DFT results

When V2Pt3S3Se7 [Cm, monoclinic] is calculated with r2SCAN+D3(BJ), the formation energy from the elements is -0.60 eV/atom.

We ran PET-OMat-S (machine-learned potential) on the neutral point defect Va_Rh (site 1 of 2) in La5Rh2Au [Fmmm, orthorhombic] (32 atoms per supercell, pure elements as reference) and found that its defect formation energy is 2.26 eV.

We ran AM05 on Ag5Cu4 [R3, rhombohedral] and found that its density of states N(E) averaged over approximately EF ± 0.4 eV is 0.289 states/eV per atom.

In experiments on EuHCl (P4/nmm), a = 4.074, c = 6.896 Å (PbFCl type). When EuHCl [P4/nmm, tetragonal] is calculated with PBEsol, the unit cell dimension a is 3.924 Å, the unit cell dimension c is 6.795 Å, the mass per unit volume is 5.981 g/cm³, the mean nearest-neighbor separation is 2.580 Å and the mean bond length at the Eu site for 4-fold coordination is 2.395 Å.

When a (110)-oriented surface of SrPdTe [I4_1md, tetragonal] (film thickness 18.8 Å) is calculated with SCAN+rVV10 (remark: doubtful: it includes the strain energy of another functional's geometry), the γ_surf is 0.69 J/m^2.

In the lab, TaNO (C2/m) shows a volume of 13.51 Å³/atom (diffraction). When TaNO [C2/m] is calculated with r2SCAN, the mean atomic volume is 13.5 Å³/atom.

We ran PBEsol on Rb3TlLa2In2O8 [C2/m, monoclinic] (remark: doubtful: the cell and its end members may not have kept one structure) and found that its mixing enthalpy with respect to P2/m Rb2LaInO4 and P2/m Tl2LaInO4 is -0.717 meV per atom.

We ran LDA on the neutral point defect Va_Si in ordered Ge0.5Si0.5O2 [P-42_1m, tetragonal] (24 atoms per supercell, pure elements as reference) (remark: doubtful: it includes the strain energy of another functional's geometry) and found that its defect formation energy is 14.88 eV.